Calculated properties

| compound | symmetry | theory | volume [Å³ per atom] | experiment |
|---|---|---|---|---|
| W₂CrMn | Fm3̄m, #225 | AM05 | 13.2 | - |
| hcp Al | - | HSE | 16.4 | Al (Fm-3m): volume 16.41 Å³/atom (diffraction) |